hexagonal La₉Sb₁₆Br₃ (P6₃/m); r2SCAN+rVV10; V/N: 30.5 Å^3/atom [experiment: volume 30.14 Å³/atom (293 K, diffraction)]
rhombohedral Na₂Hf(BO₃)₂ (R3̄); DFT-r2SCAN; V/N: 11.1 Å^3/atom